DFT results

## Ba₇SrBi₄Rh₃IrO₂₀ [P1]
r²SCAN+rVV10 results
K0: 91 GPa

## Cu₂Cd₃Ge₄S₁₂(107) slab [I4̄]
DFT (r2SCAN) results
remark: may be polar
surface energy γ: 0.5 J m⁻²

## Pa₂SnO₆ [I4/mmm]
DFT (r2SCAN) results
total magnetic moment per atom: 0.0 μ_B/atom

## Mn₂GeS₄ [I4̄]
hybrid DFT (HSE06) results
calculated VBM–CBM gap: 2.8 eV

## ordered Sn₀.₁₂₅Ge₀.₇₅Si₀.₁₂₅ [R3m], start: HSE06
G0W0 from HSE06 results
lowest direct HSE06+G0W0 bandgap: 0.55 eV
Eg^dir − Eg (HSE06+G0W0): 0.00 eV

## Sr2LaIn5As6 [P3m1]
r²SCAN+rVV10 results
density ρ: 5.58 g/cm³
decomposition energy ΔEd (compound minus competing phases): 24 meV/atom
cohesive energy Ec: 3.69 eV atom⁻¹

## Fe₄NiAu₂ [I4/mmm]
DFT (r2SCAN) results
remark: the magnetic order is undecided
total magnetic moment per atom: 1.8 μ_B/atom

## RePt₂ [P3̄m1], face: (0 0 1)
r²SCAN, with faces that a learned potential relaxed and DFT didn't results
5 nm particle formation energy from slabs optimized with a machine learning potential rather than DFT: 0.243 eV atom⁻¹

## Ti₆Re₂Os₃Hg₅ [Pmmm]
r²SCAN+rVV10 results
density ρ: 13.06 g/cm³
cohesive energy Ec: 5.11 eV atom⁻¹
electronic density of states at the Fermi level N(EF): 0.357 per eV per atom

## kagome Fe3Sn2 [R-3m]
DFT (r2SCAN) results
total magnetic moment per atom: 1.5 μ_B/atom
measured: net moment 1.18 μB/atom (roughly, at 5 K)

## BaMg₃Ga₂Ge₂O₁₀Cl₂ [P1̄]
hybrid DFT (HSE06) results
min[E_CB2(k) − E_CB1(k)] for k near the CBM (HSE06, up to 5 eV): 0.29 eV

## NaGdAg₃Ir₃(SO₄)₈(100) slab [C2]
DFT (r2SCAN) results
IP: 6.1 eV

## Li₂CaAl₄Te₈ [P4̄]
DFT (r2SCAN) results
density ρ: 3.92 g/cm³
decomposition energy ΔEd (compound minus competing phases): 65 meV/atom
cohesive energy Ec: 3.35 eV atom⁻¹

## GdFe15InSi15O48 [P1]
HSEsol results
density ρ: 4.34 g/cm³
decomposition energy ΔEd (compound minus competing phases): 27 meV/atom

## LiGdHg₁₀Se₄S₈(100) slab [Pc]
r²SCAN+rVV10 results
surface energy γ: 0.4 J m⁻²

## YGaC [Cmcm]
DFT (r2SCAN) results
shear modulus: 42 GPa
modulus of elasticity: 113 GPa

## aluminium vanadate [R3̄]
DFT (r2SCAN) results
density ρ: 3.23 g/cm³
decomposition energy ΔEd (compound minus competing phases): 110 meV/atom
cohesive energy Ec: 6.02 eV atom⁻¹

## CuAl₃ [P4/mmm]
DFT (r2SCAN) results
enthalpy of formation: -0.1 eV atom⁻¹

## LiRh4In5 [Cmmm], (010) surface
r²SCAN+rVV10 results
surface energy γ: 1.2 J m⁻²

## Nb₇Ir₂₂Zn₇ [C2/m]
DFT (r2SCAN) results
V/N: 15 Å3/atom

## LuOI [P4/nmm]
DFT (r2SCAN) results
V/N: 24 Å3/atom
measured: volume 22.80 Å³/atom (293 K, diffraction)

## Mg₂Cr₃N₅ [Cmc2₁], neutral vacancy on the nitrogen sublattice
DFT (r2SCAN) results
vacancy-induced change in total magnetic moment: 1 μ_B

## Mg₁₅PtTi₁₆O₄₈ [P1]
DFT (r2SCAN) results
enthalpy of formation: -3.1 eV atom⁻¹

## pyrochlore lutetium pyrogermanate, ruthenium in an interstitial position
r²SCAN, against HSE06's band edges results
position of the defect's donor level below E_CBM: 1.57 eV
acceptor ionization energy ΔEA from the valence band edge: 4.30 eV
ionisation energy of the defect's deepest level with respect to the closer band edge: 1.67 eV

## Zr4C3N [R-3m]
DFT (r2SCAN) results
density ρ: 6.70 g/cm³
decomposition energy ΔEd (compound minus competing phases): 7 meV/atom
cohesive energy Ec: 7.58 eV atom⁻¹
electronic density of states at the Fermi level N(EF): 0.14 per eV per atom

## Ni2RhO6 [P42/mnm]
DFT (r2SCAN) results
enthalpy of formation: -0.8 eV atom⁻¹

## ordered Ba₀.₅Ca₀.₅Pd₂Si₂ [P4/mmm]
DFT (r2SCAN) results
density ρ: 6.14 g/cm³
decomposition energy ΔEd (compound minus competing phases): 55 meV/atom
cohesive energy Ec: 4.66 eV atom⁻¹
electronic density of states at the Fermi level N(EF): 0.53 per eV per atom

## As₂SeS₂ [P2₁/c]
r²SCAN+rVV10 results
shear modulus: 15 GPa
modulus of elasticity: 37 GPa

## Sr₄Ti₂SnO₁₀ [Cmce]
hybrid DFT (HSE06) results
calculated VBM–CBM gap: 3.5 eV

## Ta3W8N18 [Amm2], (302) surface
DFT (r2SCAN) results
surface energy γ: 2.5 J m⁻²

## Ta₈Nb₄N₁₁ [R3̄m]
DFT (r2SCAN) results
total magnetic moment per atom: 0.0 μ_B/atom

## Y2Zr5O13 [P1]
PBE0 results
total magnetic moment per atom: 0.0 μ_B/atom